Computed values

MnCdTe2 in R3m, No. 160, uniaxially strained by -1.5% along [11-20]
functional: PBE
remark: not the ground state
volume: 33.9 Å³ per atom

Ge2N2O in Cmc21, No. 36, uniaxially strained by +2% along [010]
functional: PBEsol
computed band gap: 2.65 eV

Na2H2AsCl in Pm, No. 6, keeping the Na2H2PCl lattice
functional: PBE
mean distance to the nearest neighbour: 2.161 Å
mean distance from the As site to its first shell of neighbours: 1.565 Å

NbGaS4 in P2/m, No. 10, (100) plane strained biaxially by -0.5%
functional: PET-OMAD-S+D3(BJ) (machine-learned potential)
energy relative to the unstrained cell: 0.422 meV/atom
mean in-plane stress, positive in tension: -0.757 GPa

WZ gallium(III) arsenide, uniaxial ε_[11-20] = +3.6%, ε⊥ = 0
functional: Tersoff (force field)
remark: without LO-TO splitting
highest zone-center phonon frequency: 334 cm⁻¹
observed: GaAs (P63mc): highest zone-centre phonon = 267 cm⁻¹ (nanostructure, Raman scattering at room temperature)

Al8Cu2PtRu in C222, No. 21, (001) plane strained biaxially by -2.25%
functional: r2SCAN
longest distance from Al to its first shell of neighbours: 3.339 Å
strain normal to the (001) plane: 2.087 %

ordered W0.5Mo0.5N in P-3m1, No. 164, (10-10) plane strained biaxially by +1%
functional: PBEsol
density of states within about 0.2 eV of the Fermi level: 0.446 states/eV per atom
mean Fermi velocity: 7.303 10⁵ m/s
energy relative to the unstrained cell: 4.630 meV/atom
mean in-plane stress, positive in tension: 7.670 GPa

NiSiAs in F-43m, No. 216
functional: MACE-MPA-0 (machine-learned potential)
lowest optical phonon at the zone centre (negative if imaginary): 151.9 cm⁻¹